[r²SCAN+D3(BJ)] NaLaHf2O6 [#44], F_i[0], periodic cell with 30 atoms: computed widest gap near the Fermi level = 3.097 eV, computed gap between filled and empty levels = 1.490 eV
[GGA-PBEsol] KIrS2 [#166], S_i[0], relative to the pure elements, supercell of 28 atoms: defect formation energy = 1.82 eV
[r²SCAN] PdIn4(1 0 1) surface [#125], 6.4 Å thick film: work function = 4.19 eV
[PET-MAD-S 1.6 (machine-learned potential)] LiSiGeAs3 [#9]: volume = 22.3 Å³ per atom
[GGA-PBEsol] GdS2 [P21/c], (001) surface, 11.6 Å film: mean distance to the nearest neighbour = 2.483 Å, distance between the film's outermost nuclei = 9.971 Å, shortest distance between two atoms = 2.152 Å
[HSE] MgHgZn2Se4 [Cm]: volume = 25.5 Å³ per atom
[GGA-PBEsol] V3Ni [Pm-3n], Sb substituting for Ni, 1 in 8: density of states within about 0.4 eV of the Fermi level = 1.282 states/eV per atom
[r²SCAN+rVV10] Cs2PbF6 [P-3m1], neutral Pb interstitial, 27-atom cell, from the pure elements: defect formation energy = -0.87 eV
[r²SCAN+D3(BJ)-ATM] KTaO3(1 1 0) surface [#15], 7.8 Å thick film (remark: doubtful: it includes the strain energy of another functional's geometry): surface energy = 0.60 J/m²
[GGA-PBEsol] Pt3Au2Cu4(1 0 0) surface [#12], 12.0 Å thick film: work function = 4.96 eV
[GGA-PBEsol] Ta3Nb5 [P4/mmm], (110) surface, 6.9 Å film: surface energy = 2.41 J/m²
[HSE] Mg2Zn2Al(1 0 0) surface [#127], 9.9 Å thick film (remark: doubtful: it includes the strain energy of another functional's geometry): surface energy = 0.97 J/m²
[DFT-LDA] Li2CaAg2As2(10-11) surface [#166], 11.2 Å thick film (remark: doubtful: it includes the strain energy of another functional's geometry): surface energy = 1.05 J/m²
[HSE] BaPdIn [#198] (remark: doubtful: it includes the strain energy of another functional's geometry): energy of formation = -0.70 eV per atom
[WC] RhZn7 [#225], C_i[0], periodic cell with 32 atoms: density of states within about 0.4 eV of the Fermi level = 0.297 states/eV per atom
[M11] Cu2InGaTe4 [I-42m]: computed widest gap near the Fermi level = 4.764 eV, computed gap between filled and empty levels = 4.764 eV [observed: Cu2InGaTe4 (alloy, I-42d): band gap = 1.27 eV (film, optical absorption)]
[r²SCAN] ordered In0.75Ga0.25Te0.75S0.25 [#8], V_S[0], periodic cell with 32 atoms: mean outward shift of the defect site's first shell of neighbours = -0.215 Å, largest shift of a host atom = 0.562 Å
[HSE] VNbO4(1 1 0) surface [#12], 3.7 Å thick film: largest spin moment on one atom = 1.624 μB
[SevenNet-0 (machine-learned potential)] LaZn2As2 [#164]: shear modulus (Hill average) = 22.69 GPa, Young's modulus (Hill average) = 61.18 GPa, elastic constant C11 = 91.52 GPa, elastic constant C12 = 45.41 GPa, elastic constant C13 = 58.57 GPa, elastic constant C33 = 101.8 GPa
[r²SCAN+D3(BJ)] MgSc3Pt2 [#26], Mg_Pt[0] (next to 4 Mg and 5 Sc), periodic cell with 24 atoms: density of states within about 0.4 eV of the Fermi level = 0.736 states/eV per atom
[r²SCAN] BaNi2Ge [#194]: volume = 20.5 Å³ per atom
[AM05] VMn3Se6 [R3], Co substituting for Mn (site 2 of 3), 1 in 9 (remark: not the ground state; doubtful): density of states within about 0.4 eV of the Fermi level = 0.817 states/eV per atom, spin polarisation near the Fermi level = -9.00 %, net spin moment of the cell = 20.56 μB, largest spin moment on one atom = 2.898 μB
[r²SCAN+D3(BJ)] Zr5P2S4 [#166], V_Zr[0] (site 2 of 3), periodic cell with 33 atoms: density of states within about 0.4 eV of the Fermi level = 0.380 states/eV per atom
[PET-OMat-S (machine-learned potential)] Na4In3RhSe8 [#166]: volume = 24.0 Å³ per atom
[DD-r²SCANH] CaSiF6 [#148], V_Ca[0], periodic cell with 32 atoms (remark: doubtful: the run may have ended in a false, metastable or unconverged electronic or spin state): computed widest gap near the Fermi level = 10.22 eV, computed gap between filled and empty levels = 0.000 eV, largest spin moment on one atom = 0.260 μB
[r²SCAN] RhZn8 [I4/mmm], (110) surface, 11.5 Å film: mean distance to the nearest neighbour = 2.611 Å, distance between the film's outermost nuclei = 9.687 Å, shortest distance between two atoms = 2.542 Å
[optB86b-vdW] ordered Sn1.5Si2.5GeC3 [#1], P_C (site 4 of 6), 1 out of 12 (remark: doubtful: the cells may differ in a second way, such as a distortion that only some of them made, so their differences needn't come from the stated change): density of states within about 0.4 eV of the Fermi level = 0.185 states/eV per atom
[r²SCAN] Cs2La2Bi2Se [#139]: density of states within about 0.4 eV of the Fermi level = 0.400 states/eV per atom
[rVV10] BiSbSe3 [#31]: volume = 29.3 Å³ per atom
[LAK] VCr5 [#65], v_Cr[0] (next to 8 Cr), supercell of 24 atoms, under vanadium-rich conditions (remark: doubtful: it includes the strain energy of another functional's geometry): defect formation energy = 3.60 eV
[r²SCAN+D3(BJ)] V2Te3 [#12], 2D sheet, 1-layer-thick film: cleavage energy = 0.45 J/m²
[r²SCAN+rVV10] δ-GaSe [#186]: computed widest gap near the Fermi level = 1.446 eV, computed gap between filled and empty levels = 1.446 eV [observed: GaSe (P63mc): band gap = 3.5 eV (film, 1 layer, 77 K, scanning tunnelling spectroscopy)]